Calculated properties

* trirutile NiTa$_{2}$O$_{6}$: PBE0 (remark: in its own antiferromagnetic order) magnetization M 0.0 μB/atom
* InSb$_{2}$Se$_{4}$Br (C2/m): HSE06, corrected for spin-orbit coupling formation enthalpy -0.5 eV/atom
* Bi$_{2}$O$_{2}$Se (I4/mmm): GGA-PBE electronic dielectric constant 12.7 [experimental value: electronic permittivity 13.3 (single crystal, in the basal plane, infrared reflectivity fit)]
* Nd$_{3}$Ni$_{13}$B$_{2}$ (P6/mmm): LAK formation enthalpy -0.3 eV/atom
* omeiite (OsAs2) (Pnnm): r2SCAN0 formation enthalpy -0.4 eV/atom
* EuGa$_{2}$Se$_{4}$ (Fddd): B3LYP Eu spin moment 6.96 μ_B
* V5Ge3 (I4/mcm): vdW-DF2 cell volume per atom 15 Å³ per atom [experimental value: V5Ge3 (P63/mcm): volume 14.23 Å³/atom (diffraction)]
* rock salt CrN: rVV10 cell volume per atom 9 Å³ per atom [experimental value: volume 8.92 Å³/atom (diffraction)]
* BaZnF$_{4}$ (Cmc2$_{1}$): HSE06+D3 calculated band gap 7.2 eV
* C15 YRh$_{2}$: rev-vdW-DF2 cell volume per atom 18 Å³ per atom [experimental value: volume 17.29 Å³/atom (diffraction)]
* geikielite (MgTiO3) (R-3): optB86b-vdW C$_{33}$ 264 GPa, C$_{44}$ 80.7 GPa, C$_{66}$ 93.8 GPa
* spinel CuRh$_{2}$S$_{4}$ (Fd$\bar{3}$m): RPBE magnetization M 0.0 μB/atom
* CdIn$_{2}$S$_{4}$ (Fd$\bar{3}$m): optB86b-vdW unit-cell parameter a 10.926 Å [experimental value: a = 10.82 Å]
* double hexagonal close-packed La: HSE06+D3 C$_{33}$ 58.0 GPa, C$_{44}$ 15.1 GPa, C$_{66}$ 15.7 GPa
* K$_{2}$EuGeSe$_{5}$ (P2$_{1}$/c), lattice parameters and atomic positions from r2SCAN+rVV10: PBE0 calculated band gap 2.3 eV [experimental value: band gap 1.84 eV (monoclinic)]
* benitoite-type BaTiSi$_{3}$O$_{9}$: rev-vdW-DF2 formation enthalpy -3.1 eV/atom